Computed values

Cd₂Zn₂Se₃Te in Cm; PET-OMAD-S (machine-learned potential); modulus of rigidity (Hill average) 18.56 GPa; E_VRH 49.70 GPa; isotropic Poisson ratio (VRH) 0.339; polycrystalline longitudinal elastic wave velocity vl 3.674 km s⁻¹; polycrystalline shear wave velocity 1.815 km s⁻¹; Debye temperature from elastic wave velocities 203.4 K
WSi₂, (110) thin film, about 9 Å thick; PBEsol; vacuum work function 4.42 eV
WPtPd in Imm2, neutral Pd on the W site, under -1.2% of biaxial strain in the (001) plane (on the ordered crystal's own axes), 27-atom cell; PBEsol; density of states within about 0.4 eV of the Fermi energy 0.619 states/eV per atom
(111) Cs₂SeBr₆ surface in Fm3̄m, 12.3 Å film; r2SCAN; specific surface energy 0.09 J m⁻²
(112̄0) RuIr surface in P6̄m2, 8.2 Å film; rVV10; vacuum work function 5.04 eV
AlGa₃P₃As in Cm; r2SCAN; average electronic part of the relative permittivity 9.214; static refractive index n(0) averaged over directions 3.035
SrCu₂S₂ in I4/mmm; r2SCAN0; calculated VBM–CBM gap 2.92 eV
TiGeSi in Imm2, Ge-site Al, 11.1% Al; r2SCAN+rVV10; density of states within about 0.4 eV of the Fermi energy 0.486 states/eV per atom
HfTi7Si8 in Fmmm, neutral Si vacancy (site 2 of 2), 32-atom cell; SCAN; density of states within about 0.4 eV of the Fermi energy 0.609 states/eV per atom
NiGa₂S₄ in P3̄m1, atomically thin sheet, 2 layers; LDA (VWN)+U (remark: not the ground state); largest local spin magnetic moment μ_spin 1.480 Bohr magnetons
Nb2AsP in Imm2, (010) surface, 3.4 Å film; PBEsol; ionisation energy 4.92 eV
(100) Cd₄HgTe₅ surface in Imm2, 9.2 Å film; PBE (remark: doubtful: it includes the strain energy of another functional's geometry); specific surface energy 0.17 J m⁻²
L12 NiPt₃, Ni-site Ru, 1 in 8; r2SCAN (remark: doubtful); energy of substitution 0.14 eV
Ti₂BiAlO₆ in R3; PBE; net magnetic moment μ 0.15 μB/atom
In₃AsSb₂ in Imm2; PBE; formation energy per atom -0.15 eV atom⁻¹
SrCaPb₂Ti₄O₁₂ in I4/mmm; r2SCAN (remark: doubtful); electron effective mass 0.67 m0
PdTe2, (10-10) film, about 11 Å thick, with I for the outermost Te; r2SCAN; density of states within about 0.2 eV of the Fermi energy 0.265 states/eV per atom
Mo4SSe3Te4 in Pm, neutral Se vacancy (site 3 of 3), 24-atom cell; rev-vdW-DF2 (remark: doubtful); cell spin magnetic moment 0.121 Bohr magnetons; largest local spin magnetic moment μ_spin 0.052 Bohr magnetons
pyrite-type RhSe₂ in Pa3̄, Se-site Sb, 6.25% Sb; PBE; density of states within about 0.4 eV of the Fermi energy 0.626 states/eV per atom
L10 NiPt in P4/mmm; r2SCAN; density of states within about 0.4 eV of the Fermi energy 1.038 states/eV per atom; spin polarization near the Fermi level -62.61 %; largest local spin magnetic moment μ_spin 1.004 Bohr magnetons; vs measured: Ni0.5Pt0.5 (alloy, Fm-3m): ordered moment 0.28 μB (for Ni, magnetic diffuse neutron scattering)
(112̄0) InGa₂AsSb₂ surface in P3m1, 6.6 Å film; BLYP (remark: doubtful: it includes the strain energy of another functional's geometry); specific surface energy 0.26 J m⁻²
(001) HfZr₂CN₂ surface in Immm, 9.8 Å film; revPBE; vacuum work function 2.38 eV
(110) BeZnO₂ surface in I4̄2d, 4.5 Å film; CHGNet 0.3.0 (machine-learned potential); specific surface energy 0.83 J m⁻²
TiMoSe4 in P-6m2, As substituting for Se (next to 3 Mo), 6.25% As; PBE+D3(BJ); cell length a 3.367 Å; c lattice constant 12.31 Å; average bond length at the dopant site (3 nearest neighbors) 2.544 Å; volumetric strain based on volume per atom -0.695 %